Calculated properties

With r²SCAN, we obtain for Zr2PdSi2 (C2/m, monoclinic) a minimum nearest-neighbour distance for Pd of 2.400 Å.
With GGA-PBEsol, we obtain for YRu3B2 (P6/mmm, hexagonal) an E_f of -0.48 eV atom⁻¹.
With r²SCAN, we obtain for VSn2PtS8 (P-3m1, trigonal) (ferromagnetic configuration) a net magnetization of 0.08 μ_B/atom.
Calculations on PbTe (Pm-3m, cubic) (pressurized to 4.5 GPa) with LDA yield a theoretical energy band gap of 0.00 eV. Measurements on PbTe (rock salt, Fm-3m) at ambient pressure find a band gap of 0.19 eV (4 K, earlier experiment).
Calculations on CaAuAs (P-6m2, hexagonal) with GGA-PBEsol yield a theoretical energy band gap of 0.00 eV.
Calculations on La2Rh4FeBi3 (P-4m2, tetragonal) with r²SCAN (remark: not the ground state) yield a DOS near EF (about ±0.2 eV) of 0.625 states/eV per atom, a spin polarisation near the Fermi level of -33.24 %, a Hill-averaged shear modulus GH of 23.57 GPa, a modulus of elasticity (Hill average) of 65.91 GPa, a C11 of 144.8 GPa and a C12 of 63.64 GPa.
Calculations on HfNbS4 (P-3m1, trigonal) with r²SCAN yield a theoretical energy band gap of 0.00 eV.
Calculations on CaAgBi (P63mc) with vdW-DF3-opt2 yield an atomic volume of 26.2 Å³/atom.
With LAK, we obtain for AgIn3Sb2Se2 (P-4m2, tetragonal) (remark: doubtful: so small a gap may close between the k-points) a theoretical energy band gap of 0.07 eV.
With HSE, we obtain for langasite-type Ca3Ga3Si2TaO14 an average electron effective mass of 0.66 mₑ.
With LDA, we obtain for CoGaAl2 (Cmcm, orthorhombic) (remark: doubtful: it includes the strain energy of another functional's geometry) an E_f of -0.34 eV atom⁻¹.
Calculations on RaCrS2 (P4/nmm) (spins alternating (110) planes) with GGA-PBEsol yield a theoretical energy band gap of 0.00 eV.
Calculations on Ir7Pt (Fmm2, orthorhombic) (uniaxial [001] strain of +3%, laterally clamped) with r²SCAN yield a mean nearest-neighbor separation of 2.726 Å, a minimum first-shell coordination distance d_min of Pt of 2.735 Å and a longest Pt–neighbour distance in the first coordination sphere of 2.807 Å.
With PBEsol+D3, we obtain for C2H8FN4O4P (Cc, monoclinic) (remark: doubtful) a reciprocal of the direction-averaged inverse hole effective mass of 9.033 mₑ.
Calculations on LaYO3 (P3m1) with GGA-PBEsol yield a lowest ω_opt(Γ) (< 0 if imaginary) of 119.6 cm^-1, an orientationally averaged electronic relative permittivity εr,∞ of 4.717, an isotropically averaged refractive index n(λ → ∞) of 2.172 and a signed birefringence (nε − nω) of -0.039.
Calculations on KNaLiNiO2 (I-4m2) with GGA-PBEsol yield a net magnetization of 0.17 μ_B/atom.
Calculations on ScRu2Co (P4/mmm, tetragonal) with GGA-PBEsol yield an atomic volume of 13.7 Å³/atom.
Calculations on beta-Mn-type Mo3Al2C (uniaxial [111] strain of +1.6%, laterally clamped) with r²SCAN (remark: doubtful: a reported test of magnetic order or of stability may not show what is said of it) yield a longest Al–neighbour distance in the first coordination sphere of 2.987 Å.
Calculations on TiRu8 (I4/mmm, tetragonal) with PET-MAD-S 1.6 (machine-learned potential) yield an E_f of -0.02 eV atom⁻¹.
Calculations on HfSn4S8Se2 (C2/m, monoclinic) (+1.5% biaxial strain parallel to (001)) with rev-vdW-DF2 yield an atomic volume of 24.0 Å³/atom.
Calculations on Co2VSi2 (I4/mmm, tetragonal) with LDA yield a lowest ω_opt(Γ) (< 0 if imaginary) of 135.4 cm^-1.
Calculations on CrB-type VB (uniaxial strain ε = -4.5% along [010]) with LDA yield a DOS near EF (about ±0.2 eV) of 0.293 states/eV per atom and an average Fermi velocity of 3.698 10⁵ m/s.
Calculations on PoSe2 (R-3m) (+1% uniaxial strain along [1-100]) with LDA yield a strain energy per atom of 0.442 meV/atom and an axial stress under uniaxial loading (tensile positive) of 0.508 GPa.
With DD-RSH-CAM, we obtain for C2N2S2Se (Pnma) (at 1.5 GPa) a theoretical Eg^dir of 4.309 eV.
Calculations on NbSn3S2Se6 (P2/m) (-1.5% uniaxial strain along [001], other dimensions held) with r2SCAN+rVV10 yield a mean nearest-neighbor separation of 2.602 Å, a minimum first-shell coordination distance d_min of S of 2.572 Å and a longest S–neighbour distance in the first coordination sphere of 2.598 Å.
With GGA-PBEsol, we obtain for SmAgO3 (Pm-3m, cubic) a net magnetization of 1.06 μ_B/atom.
Calculations on Si2C3 (Imm2) (at 3 GPa) with HSE yield a DOS near EF (about ±0.2 eV) of 0.084 states/eV per atom.
With r²SCAN, we obtain for MgHfO3 (R-3, rhombohedral) an E_f of -3.52 eV atom⁻¹.
With HSE, we obtain for Hf3Co2Li3 (P-62m, hexagonal) a DOS near EF (about ±0.2 eV) of 0.541 states/eV per atom.
Calculations on Zr3GeP (Cmcm) with r²SCAN yield a Debye temperature derived from elastic moduli of 362.2 K.
With LDA, we obtain for Ti2SSe3 (Pm, monoclinic) a DOS near EF (about ±0.2 eV) of 0.267 states/eV per atom.
Calculations on WS3 (Pbcn) (at 1.5 GPa) with HSE06+D3(BJ) yield a theoretical energy band gap of 1.30 eV.